| compound | space group | system | theory | remark | result | expt. |
|---|---|---|---|---|---|---|
| IrAuIn2 | Fm-3m, cubic | - | PET-MAD-S 1.6 (machine-learned potential) | - | elastic constant C11 123.3 GPa; elastic constant C12 151.7 GPa; elastic constant C44 48.11 GPa | - |
| WMoS2Se2 | P-6m2 | - | HSE06+D3(BJ) | without LO-TO splitting | highest zone-center phonon frequency 457 cm-1 | - |
| MoB3 | R-3m, rhombohedral | - | GGA-PBEsol | - | formation energy -0.35 eV/atom | - |
| InNiSb | F-43m, cubic | - | HSE | doubtful: it includes the strain energy of another functional's geometry | formation energy -0.24 eV/atom | - |
| Cd3ZnSe4 | P-43m | - | vdW-DF2 | - | volume 30.6 Å³/atom | - |
| Lu5TlWO12 | P1, triclinic | - | HSE12+SOC | - | calculated band gap 4.48 eV | - |
| MgMoIr2 | P4/mmm, tetragonal | - | GGA-PBEsol | without LO-TO splitting | highest zone-center phonon frequency 309 cm-1 | - |
| MgCoSb | F-43m, cubic | - | PET-OMat-S (machine-learned potential) | - | volume 18.5 Å³/atom | - |
| Al2PAs | C2/m | - | PET-OMAD-S (machine-learned potential) | without LO-TO splitting | highest zone-center phonon frequency 443 cm-1 | - |
| CuCoS2 | P21/m, monoclinic | - | GGA-PBEsol | - | volume 15.5 Å³/atom | - |
| Na2BaSnCl6 | R3, rhombohedral | - | GGA-PBEsol | - | mean electron effective mass 1.32 m_e | - |
| HfTiOS | P-3m1, trigonal | - | r²SCAN | - | formation energy -1.89 eV/atom | - |
| MgMoNi2C | P4/mmm, tetragonal | on the lattice of MgFeNi2C | DFT-LDA | - | density of states within about 0.2 eV of the Fermi level 1.067 states/eV per atom; spin polarisation near the Fermi level 2.96 %; largest spin moment on one atom 0.255 μB | - |
| Al5As2Sb3 | I-4m2, tetragonal | -1% biaxial strain in the (001) plane | HSE | - | calculated smallest direct gap 1.421 eV | - |
| SrO2 | C2/c, monoclinic | at 2.5 GPa | vdW-DF | - | volume 15.6 Å³/atom | SrO2 (I4/mmm) at ambient pressure: volume 13.76 Å³/atom (diffraction) |
| PbSi7C2Ge6 | Imm2, orthorhombic | +1.6% uniaxial strain along [001], other dimensions held | WC | - | density of states within about 0.4 eV of the Fermi level 0.230 states/eV per atom | - |